{"formula": "2H-WS2", "case": "+1.5% biaxial strain in the (0001) plane", "xc": "LDA", "calculated smallest direct gap [eV]": 1.675, "measured": "unstrained WS2 (P63/mmc): smallest direct gap 2.0 eV (300 K, A exciton transition energy, exciton binding not added)"}
{"formula": "ordered Na0.5K0.5CdAs", "sg": "P4mm, tetragonal", "xc": "HSEsol", "calculated smallest direct gap [eV]": 0.506}
{"formula": "ordered Hg0.25Zn0.75S0.5Se0.5", "sg": "Pm, monoclinic", "case": "+1% uniaxial strain along [100]", "xc": "HSE06", "calculated smallest direct gap [eV]": 1.778, "total energy per atom referenced to zero strain [meV/atom]": 0.716, "uniaxial normal stress (compression negative) [GPa]": 0.999}
{"formula": "ZrGe2O6", "sg": "P-31m, trigonal", "xc": "LDA", "calculated smallest direct gap [eV]": 3.752}
{"formula": "KSbSe2", "sg": "R-3m", "xc": "SCAN0", "calculated smallest direct gap [eV]": 2.429}
{"formula": "ordered Mg0.25Zn0.75Se0.5Te0.5", "sg": "Amm2, orthorhombic", "xc": "DD-r2SCANH", "calculated smallest direct gap [eV]": 2.443}
{"formula": "BN", "sg": "F-43m, cubic", "case": "-0.5% uniaxial strain along [111]", "xc": "PBE0-1/3", "calculated smallest direct gap [eV]": 12.13, "measured": "BN (hexagonal (h-BN), P63/mmc): smallest direct gap 6.4 eV (film, 300 K, photocurrent spectroscopy)"}
{"formula": "SrAuF5", "sg": "P-1", "case": "on the lattice of CaAuF5", "xc": "HSE06", "calculated smallest direct gap [eV]": 4.403}
{"formula": "Cd2ZrO4", "sg": "Pbam, orthorhombic", "case": "on the lattice of Ca2ZrO4", "xc": "HSE06", "calculated smallest direct gap [eV]": 2.917}
{"formula": "pyrochlore Sc2Si2O7", "sg": "Fd-3m", "case": "at 2 GPa", "xc": "DD-r2SCANH", "calculated smallest direct gap [eV]": 6.869}
{"formula": "Ti2PtNiGe2", "sg": "R3m, rhombohedral", "case": "+2% uniaxial strain along [0001], other dimensions held", "xc": "HSE06", "calculated smallest direct gap [eV]": 1.647}
{"formula": "Al2B3N4As", "sg": "Imm2, orthorhombic", "xc": "PBEsol", "remark": "doubtful: the gap is so narrow that the bands may be crossed or inverted", "calculated smallest direct gap [eV]": 0.172}